DFT results

1. Sc2Ge2Te5 (P-3m1), +1% uniaxial strain along [1-100], other dimensions held: rev-vdW-DF2 mean distance to the nearest neighbour 2.921 Å, shortest distance from Te to its first shell of neighbours 2.846 Å, longest distance from Te to its first shell of neighbours 3.085 Å
2. rock-salt HfN (Fm-3m): DFT-PBEsol density of states within about 0.2 eV of the Fermi level 0.301 states/eV per atom, mean Fermi velocity 11.04 10⁵ m/s, shear modulus (Hill average) 164.9 GPa, Young's modulus (Hill average) 415.0 GPa, elastic constant C11 633.2 GPa, elastic constant C12 112.1 GPa [measured: shear modulus = 174 GPa (rock salt), Young's modulus = 411 GPa (rock salt), C11 = 679 GPa (rock salt), C12 = 119 GPa (295 K, neutron scattering)]
3. 2H-WS2 (P6_3/mmc): GW (G0W0@LDA) calculated band gap 1.46 eV [measured: band gap = 1.4 eV (bulk, indirect)]
4. WMoSe2Te2 (P-6m2): revPBE hole mass (harmonic mean over directions) 0.620 m_e
5. HfTiN (Pmn2_1): PET-OMat-S (machine-learned potential) bulk modulus 189 GPa
6. InGaPSb (P3m1), at the lattice parameters of InGaAsSb: PET-OMat-S (machine-learned potential) (remark: without LO-TO splitting) highest zone-center phonon frequency 286 cm⁻¹
7. LiVO2 (P4/mmm): LDA+U (remark: not the ground state) net magnetic moment 0.50 μB per atom
8. TaWMo2S8 (P-6m2): PBE+D3(BJ) lattice constant a 3.189 Å, lattice constant c 24.06 Å, density 6.372 g/cm³, mean distance to the nearest neighbour 2.418 Å
9. In2GaP3 (Imm2), ε_[100] = -0.75%, uniaxial: MACE-MPA-0 (machine-learned potential) volume 24.7 Å³ per atom
10. TaNbTiN3 (Amm2): SevenNet-0 (machine-learned potential) lowest optical phonon at the zone centre (negative if imaginary) 103.6 cm⁻¹
11. Sn3S2Se4, two-dimensional crystal: WC (remark: doubtful) electron affinity 5.36 eV
12. CuAg2AuSn2 (P-3m1): DFT-r2SCAN (remark: doubtful: it includes the strain energy of another functional's geometry) formation energy 0.17 eV per atom
13. TiGeO4 (F-43m), at p = 6 GPa: B3PW91 calculated band gap 6.61 eV
14. YGaN2 (R-3m): SCAN hole mass (harmonic mean over directions) 0.716 m_e
15. WMoO6, two-dimensional crystal, uniaxial Δa/a_0 = +2.4%, with a the shortest lattice vector: DFT-PBE (remark: doubtful) electron affinity 7.03 eV
16. In2GaPSb2 (I-4m2), ε_[001] = +2%, uniaxial: DFT-PBEsol energy relative to the unstrained cell 1.875 meV/atom, uniaxial stress, positive in tension 1.046 GPa
17. C54 TiSi2, ε_[001] = +2%, uniaxial: DFT-PBE density of states within about 0.2 eV of the Fermi level 0.380 states/eV per atom
18. CoGe (P6_3/mmc): SevenNet-l3i5 (machine-learned potential) formation energy 0.27 eV per atom
19. Zn3SSeTe (P3m1): GW (G0W0@PBE) calculated band gap 0.97 eV
20. Cd4Se3Te (Cm), +1.12% [010]/[100] shear strain: DFT-PBEsol (remark: doubtful: the gap is so narrow that the bands may be inverted) mean electron effective mass 0.04 electron masses
21. cubic perovskite SrSnO3, at p = 8 GPa: DFT-PBEsol (remark: doubtful) hole mass (harmonic mean over directions) 0.957 m_e
22. GaAl2PAs2 (I-4m2), +2% biaxial strain in the (001) plane: GW (G0W0@PBE) calculated smallest direct gap 1.792 eV
23. cubic Ba2BiTaO6 (Fm-3m): DFT-PBEsol energy relative to the R-3 structure 17.46 meV/atom
24. HfZr2N3 (P2_1/m): DFT-PBEsol (remark: doubtful: it includes the strain energy of another functional's geometry) energy relative to the P2/m order -3.990 meV/atom
25. WMoS4, two-dimensional crystal: vdW-DF calculated band gap 1.50 eV
26. ZrNiSi2 (P4/mmm): DFT-PBE volume 14.6 Å³ per atom
27. V6PtSi (Pm-3): DFT-PBE (remark: without LO-TO splitting) highest zone-center phonon frequency 315 cm⁻¹
28. CuAuO2 (R-3m), at 2 GPa: DFT-PBEsol (remark: doubtful: the run may have ended in a false, metastable or unconverged electronic or spin state) density of states within about 0.2 eV of the Fermi level 0.856 states/eV per atom, mean Fermi velocity 2.825 10⁵ m/s, largest spin moment on one atom 0.000 μB
29. GaAl2Sb3 (P3m1): GW (G0W0@PBE) calculated smallest direct gap 0.805 eV
30. TaWC2 (Pmm2): LAK density of states within about 0.2 eV of the Fermi level 0.624 states/eV per atom, mean Fermi velocity 3.565 10⁵ m/s
31. GeBi3SbTe7 (P3m1): r2SCAN+rVV10 hole mass (harmonic mean over directions) 0.149 m_e
32. LiBO2 (P2_1/c), -2.25% [001] uniaxial strain, lateral dimensions fixed: HSE06@PBE calculated band gap 7.58 eV [measured: unstrained LiBO2 (P21/c): optical gap = 7.56 eV (vacuum-UV transmission cutoff)]